Calculated properties

Al3B2P3As2 (#160) / HSE06 / lowest optical phonon at the zone centre (negative if imaginary): 69.53 cm⁻¹
TiPt2S2Se4 (#12) / r2SCAN+D3(BJ) / density: 7.179 g/cm³ / mean distance to the nearest neighbour: 2.461 Å / lattice constant a: 13.18 Å / lattice constant b: 3.610 Å / lattice constant c: 8.221 Å / β of the conventional cell: 104.6 °
AuAg3In2 (#6) / LDA / density of states within about 0.2 eV of the Fermi level: 0.243 states/eV per atom
elemental sulfur (#67), at p = 4 GPa / rVV10 (remark: without LO-TO splitting) / highest zone-center phonon: 713 cm-1 [measured: S (orthorhombic S8, Fddd) at ambient pressure: highest zone-centre phonon = 470 cm⁻¹ (powder, Raman)]
Ba3Se2Te (#164) / PET-OMat-S+D3(BJ) (machine-learned potential) / volume: 38.2 Å³/atom
ordered MgS0.6Se0.4 (#8), (001) plane strained biaxially by -1.2% / HSE06 / calculated band gap: 3.85 eV
AlInGa4P4Sb2 (P1) / r2SCAN / volume: 23.8 Å³/atom
Ga7P2AsSb4 (#160) / r2SCAN (remark: doubtful) / lattice thermal conductivity along the c axis at 300 K: 15.53 W/(m K)
ScCoNi2B2 (#66) / MACE-MPA-0 (machine-learned potential) / elastic Debye temperature: 657.8 K
LaScNi2Sn2 (P-3m1), at 3 GPa / LDA (remark: without LO-TO splitting) / highest zone-center phonon: 238 cm-1
GaAlAsSb (#25) / OFR2 / volume: 25.6 Å³/atom
HgZnSn2Bi4 (I-4) / r2SCAN+SOC / density of states within about 0.2 eV of the Fermi level: 0.133 states/eV per atom